PBE run on SnGeTe2 (R-3m) finished: cell volume per atom = 30 Å³/atom
PBE run on rhombohedral TaSiC2 (R3m) finished: cell volume per atom = 12 Å³/atom
PBEsol run on SnSSe, sheet (remark: doubtful) finished: E_vac − E_CBM = 5.4 eV
PBE+D3(BJ) run on trigonal CuGaSSe (P3m1) finished: DOS within ~0.2 eV of E_F = 0.513 states/eV per atom
PET-MAD-S 1.6 (machine-learned potential) run on rhombohedral Zr3CN (R-3), under uniaxial strain of -1.6% in the [0001] direction finished: energy relative to the unstrained structure = 3.201 meV per atom, uniaxial stress σ (positive in tension) = -4.248 GPa
PBE run on rhombohedral ZrMoSi2 (R-3m) finished: product of resistivity and electron mean free path, averaged over directions = 15.40 10⁻¹⁶ Ω m², resistivity–mean free path product in the basal plane = 11.97 10⁻¹⁶ Ω m², c-axis resistivity–mean free path product = 36.05 10⁻¹⁶ Ω m², Poisson's ratio (Voigt–Reuss–Hill average) = 0.361, speed of sound (longitudinal, polycrystalline) = 5.854 km s⁻¹, polycrystalline shear wave velocity = 2.732 km s⁻¹
PBEsol run on hexagonal niobium phosphide (P-6m2) finished: calculated density = 6.605 g/cm3, mean nearest-neighbor separation = 2.523 Å, cell length a = 3.292 Å, c-axis lattice parameter = 3.319 Å, avg. NN distance at the P site (6 neighbors) = 2.523 Å [observed: NbP (tetragonal, I41md): density = 6.5 g/cm³ (298 K)]
PBE run on monoclinic TiNb2TaO8 (Pm), +3.6% isotropic strain within the (010) plane finished: DOS within ~0.4 eV of E_F = 0.434 states/eV per atom, mean in-plane stress σ_∥ (positive = tensile) = 9.638 GPa, degree of spin polarisation around E_F = 5.13 %
PBE+rVV10L run on 2H-barium cobaltite (P6_3/mmc), biaxially strained by +2% in the (0001) plane, cell otherwise fixed finished: net magnetic moment μ = 0.2 μB/atom
PBE run on B2 AuTi (Pm-3m) finished: cell volume per atom = 18 Å³/atom [observed: volume = 17.23 Å³/atom (diffraction)]
PBEsol run on hexagonal CaAgAs (P6_3/mmc) finished: cell volume per atom = 22 Å³/atom [observed: CaAgAs (P-62m): volume = 21.32 Å³/atom (diffraction)]
LAK run on orthorhombic VNbO4 (Cmmm) finished: net magnetic moment μ = 0.3 μB/atom
LDA run on antifluorite magnesium germanide finished: cell volume per atom = 21 Å³/atom
PET-OMat-S (machine-learned potential) run on T′-phase lanthanum cuprate, at 2 gigapascals finished: cell volume per atom = 14 Å³/atom [observed: La2CuO4 (Cmce) at ambient pressure: volume = 13.58 Å³/atom (diffraction)]
MACE-MPA-0 (machine-learned potential) run on monoclinic ordered MgSe0.25Te0.375S0.375 (Pm) finished: softest optical mode frequency at q = 0 (negative if unstable) = 39.05 cm^-1
PET-OMat-S (machine-learned potential) run on trigonal Pd3CuSn4 (P-3m1) finished: softest optical mode frequency at q = 0 (negative if unstable) = 61.18 cm^-1
PBE run on monoclinic TiMoNb3Ru5 (Pm), under uniaxial strain of +3% in the [100] direction finished: longest Mo bond length in the first coordination shell = 2.704 Å, mean lateral strain ε_lat = -0.983 %
PBEsol run on hexagonal BaTl2 (P6/mmm) (remark: doubtful: it relaxed to a cell whose proportions differ from the given one's by over 8%) finished: cell volume per atom = 33 Å³/atom
r2SCAN run on orthorhombic Na2CdCrF7 (Ima2) finished: net magnetic moment μ = 0.3 μB/atom
PBEsol run on ordered W0.5Mo0.5S1.75Se0.25, sheet, biaxial strain ε_∥ = +1% (remark: doubtful) finished: E_vac − E_CBM = 4.2 eV
PBEsol run on GaBAsSb (R3m) finished: hole effective mass (harmonic mean over directions) = 0.131 m₀
PBEsol run on monoclinic MnCoTe2S2 (Pm), +3.6% isotropic strain within the (001) plane (remark: doubtful) finished: net magnetic moment μ = 0.3 μB/atom
PBEsol run on rhombohedral BiInSe2Te (R3m) finished: electron band mass = 0.18 m₀
PBE run on orthorhombic Mo4Ag (Fmmm), under uniaxial strain of +1.5% in the [010] direction finished: longest Mo bond length in the first coordination shell = 3.308 Å, mean lateral strain ε_lat = -0.435 %
HSE06 run on BaSrHf2O6 (P4/mmm) finished: calculated smallest direct gap = 5.473 eV
PBEsol run on cubic titanium nitride (Fm-3m), keeping the ZrN lattice finished: DOS within ~0.2 eV of E_F = 0.574 states/eV per atom, average Fermi velocity = 5.572 10⁵ m/s
rSCAN run on α-tantalum finished: DOS within ~0.2 eV of E_F = 1.265 states/eV per atom, average Fermi velocity = 6.157 10⁵ m/s
PBE run on tetragonal TaVO4 (P-42_1m) finished: net magnetic moment μ = 0.3 μB/atom
PBE run on orthorhombic RhCo2Ni (Pmm2), under uniaxial strain of +1.2% in the [010] direction finished: cell volume per atom = 12 Å³/atom
r2SCAN run on orthorhombic Ta2GeC (Immm) finished: DOS within ~0.2 eV of E_F = 0.245 states/eV per atom, average Fermi velocity = 5.426 10⁵ m/s
PW91 run on BaSi2 (P6/mmm) finished: DOS within ~0.2 eV of E_F = 0.642 states/eV per atom, average Fermi velocity = 5.342 10⁵ m/s
AM05 run on trigonal lutetium fluoride (P-3m1), under uniaxial strain of -2.4% in the [0001] direction finished: calculated band-gap energy = 6.8 eV